Simulation summary

formula	space group	system	theory	remark	result	experimental value
CdAlSbSe	R3m	-	hybrid DFT (HSE06)	-	calculated Eg^dir 1.253 eV	-
ZrSi4C5	I-4	-	DFT (r2SCAN)	-	calculated Eg^dir 2.291 eV	-
mazorite (Ba3P2O8)	-	+6.75% shear strain between [1-100] and [11-20]	HISS	-	calculated Eg^dir 7.905 eV	-
Be6S5O	P31m	+0.8% biaxial strain in the (0001) plane	DD-r2SCANH	-	calculated Eg^dir 5.569 eV	-
SrCa2S3	P-3m1	-	GAM	-	calculated Eg^dir 3.342 eV	-
CaPbHf2O6	Imm2	on the lattice of SrPbHf2O6	DFT (PBEsol)	-	calculated Eg^dir 3.413 eV	-
wurtzite CdSe	P63mc	-1% biaxial strain in the (10-10) plane	HSEsol	-	calculated Eg^dir 1.488 eV; elastic strain energy 1.327 meV/atom; mean in-plane stress σ∥ (positive = tensile) -0.745 GPa	unstrained CdSe (wurtzite, P63mc): band gap 1.73 eV (at Γ)
NaBrF2	P6_3/mmc	at 8 GPa	DD-RSH-CAM	-	calculated Eg^dir 5.105 eV	-
ordered AlP0.75As0.25	P-4m2	+2% biaxial strain in the (001) plane	hybrid DFT (HSE06)	-	calculated Eg^dir 2.023 eV; elastic strain energy 6.720 meV/atom; mean in-plane stress σ∥ (positive = tensile) 2.540 GPa	-
HgZn2SSe2	Cm	-	HSEsol	-	calculated Eg^dir 1.316 eV	-
ordered Na0.5K1.5S	P-4m2	-	DD-RSH-CAM	-	calculated Eg^dir 4.525 eV	-
Pb4PBiO	I4mm	on the lattice of Ba4PBiO	DFT (r2SCAN)	-	calculated Eg^dir 0.685 eV	-
ordered Cs0.5K0.5H	R3m	-	hybrid DFT (HSE06)	-	calculated Eg^dir 3.627 eV	-
CaLaAsTe	R3m	on the lattice of CaLaAsSe	DFT (LDA)	-	calculated Eg^dir 1.052 eV	-
CdZn3SeTe3	Amm2	-	GW (G0W0@r2SCAN)	-	calculated Eg^dir 1.922 eV	-
wurtzite-kesterite Cu2ZnSiS4	-	-2% uniaxial strain along [100]	hybrid DFT (HSE06)	-	calculated Eg^dir 3.127 eV; elastic strain energy 3.225 meV/atom; σ_uniaxial (tensile > 0) -2.801 GPa	unstrained Cu2ZnSiS4 (wurtz-stannite, Pmn21): smallest direct gap 3.32 eV (300 K)
YVO4	I4_1/amd	+0.5% uniaxial strain along [001]	HSEsol	-	calculated Eg^dir 4.359 eV	unstrained YVO4 (I41/amd): band gap 3.78 eV (optical absorption)
ordered MgAs0.5P3.5	P1	-	SOGGA11-X	-	calculated Eg^dir 2.820 eV	-
K2CdBr2Cl2	C2/m	-2.25% biaxial strain in the (001) plane	DD-r2SCANH	-	calculated Eg^dir 6.600 eV	-
Ga4C3	R-3m	-	optB88-vdW	-	calculated Eg^dir 1.136 eV	-
HfO2	C2/m	-	hybrid DFT (HSE06)	-	calculated Eg^dir 6.622 eV	HfO2 (monoclinic, P21/c): smallest direct gap 5.61 eV (powder, 300 K, diffuse reflectance)
Au3TaSe4	P-43m	-	GW (G0W0@r2SCAN)	-	calculated Eg^dir 1.523 eV	-
Cd2MgHg2ZnS6	Cm	-	hybrid DFT (HSE06)	-	calculated Eg^dir 1.851 eV	-
AgBO2	I-42d	-	rSCAN	-	calculated Eg^dir 2.072 eV	-
Pb3SnS4	R-3m	on the lattice of Pb3SnSe4	hybrid DFT (HSE06)	-	calculated Eg^dir 0.935 eV	-
NbOsP	F-43m	-	DFT (LDA)	doubtful: the gap is so narrow that the bands may be crossed or inverted	calculated Eg^dir 1.484 eV	-
Y3Ga2InN6	C2/m	-	TM	-	calculated Eg^dir 0.464 eV	-
Rb3K3Hg3Te2Se	Imm2	-	hybrid DFT (HSE06)	-	calculated Eg^dir 2.462 eV	-
CsRbLa2O4	P-6m2	+1.5% biaxial strain in the (0001) plane	DFT (PBEsol)	-	calculated Eg^dir 3.131 eV	-
LaSF	P4/nmm	-	PBEsol+D3	-	calculated Eg^dir 1.340 eV	band gap 2.71 eV (powder, diffuse reflectance)
Cs3TeO4F	P-43m	-	WC	-	calculated Eg^dir 3.268 eV	-
ScAgSe2	P-3m1	-	hybrid DFT (HSE06)	-	calculated Eg^dir 2.219 eV	-